{"compound": "Co1 Er1 Ga1", "space_group": "Pnma", "method": "PBE", "volume [Å³/atom]": 17, "experiment": "volume = 17.64 Å³/atom (diffraction)"}
{"compound": "Ge1 Ni6 Pd2 Si7", "space_group": "Pm", "system": "-0.75% uniaxial strain along [010]", "method": "PBEsol", "longest distance from Ni to its first shell of neighbours [Å]": 2.839, "mean transverse strain [%]": 0.289}
{"compound": "Ti2Ru4IrAl3", "space_group": "P4mm", "system": "-2.4% biaxial strain in the (001) plane, other dimensions held", "method": "PBEsol", "remark": "doubtful: the k-mesh, or the interpolation on it, may be too coarse", "density of states within about 0.2 eV of the Fermi level [states/eV per atom]": 0.441}
{"compound": "Co6 Ta1 Ti1", "space_group": "P4/mmm", "method": "SevenNet-l3i5 (machine-learned potential)", "lowest optical phonon at the zone centre (negative if imaginary) [cm⁻¹]": 98.73}
{"compound": "cubic perovskite caesium lead fluoride", "method": "PBE+D3", "remark": "doubtful", "lowest optical phonon at the zone centre (negative if imaginary) [cm⁻¹]": 31.22}
{"compound": "Co3PdSi4", "space_group": "R3", "method": "SevenNet-l3i5 (machine-learned potential)", "remark": "without LO-TO splitting", "top optical phonon [cm-1]": 383}
{"compound": "trigonal elemental selenium", "system": "+1.6% uniaxial strain along [11-20]", "method": "PBE+D4", "energy relative to the unstrained cell [meV/atom]": 0.373, "uniaxial stress, positive in tension [GPa]": 0.333}
{"compound": "MoZrS4", "space_group": "Cmmm", "method": "SCAN", "calculated band gap [eV]": 0.0}
{"compound": "As2 Na2 Sn1", "space_group": "Ibam", "method": "PBEsol", "volume [Å³/atom]": 28}
{"compound": "tetra-auricupride (AuCu)", "method": "PBE", "remark": "doubtful", "mean Fermi velocity [10⁵ m/s]": 10.98}
{"compound": "Mn1 O8 Sr3 V1", "space_group": "R3m", "method": "TPSS", "calculated band gap [eV]": 1.5}
{"compound": "Al2 In1 N4 Sc1", "space_group": "Cmmm", "method": "rev-vdW-DF2", "remark": "doubtful: it includes the strain energy of another functional's geometry", "energy relative to the P2/m order [meV/atom]": 121.8}
{"compound": "Al1 Ga4 N2 Sb3", "space_group": "R3m", "method": "PBEsol", "density of states within about 0.2 eV of the Fermi level [states/eV per atom]": 0.309}
{"compound": "fluorite-type SiO2", "space_group": "Fm-3m", "method": "PBEsol", "energy relative to the C2/c structure [meV/atom]": 1102}
{"compound": "ordered NiSi0.25Ge0.75", "space_group": "Pm", "method": "PBE", "volume [Å³/atom]": 13}
{"compound": "Hf2 O6 Pb1 Sr1", "space_group": "P4/mmm", "method": "r²SCAN", "density [g/cm³]": 8.848, "mean distance to the nearest neighbour [Å]": 2.229, "lattice constant a [Å]": 4.124, "lattice constant c [Å]": 8.252, "mean distance from the Hf site to its 6 nearest neighbours [Å]": 2.063}
{"compound": "GeSi3", "space_group": "R3m", "method": "PBEsol", "volume [Å³/atom]": 21}
{"compound": "Ba1 Ca1 O6 Ti2", "space_group": "P4/mmm", "system": "-0.8% uniaxial strain along [110]", "method": "r²SCAN", "mean transverse strain [%]": 0.192}
{"compound": "trilithium bismuthide", "space_group": "P63/mmc", "system": "-2.4% uniaxial strain along [0001]", "method": "PBE", "hole mass (harmonic mean over directions) [m_e]": 0.249, "energy relative to the unstrained cell [meV/atom]": 2.949, "uniaxial stress, positive in tension [GPa]": -1.717}
{"compound": "manganese(IV) oxide", "space_group": "Pnnm", "method": "LAK", "net moment [μB/atom]": 0.0}
{"compound": "ordered Sn0.5Si0.5O2", "space_group": "P-6m2", "method": "HSE06", "calculated band gap [eV]": 4.9}
{"compound": "In2GaAs3", "space_group": "P3m1", "method": "LDA", "energy of formation [eV/atom]": -0.2}
{"compound": "Ge2 Hf1 O8 Zr1", "space_group": "I-4m2", "method": "r2SCAN+rVV10", "mean electron mass [m_e]": 0.51}
{"compound": "Ca3 I8 Sn1", "space_group": "P3m1", "system": "-1% biaxial strain in the (0001) plane", "method": "rev-vdW-DF2", "mean electron mass [m_e]": 0.41}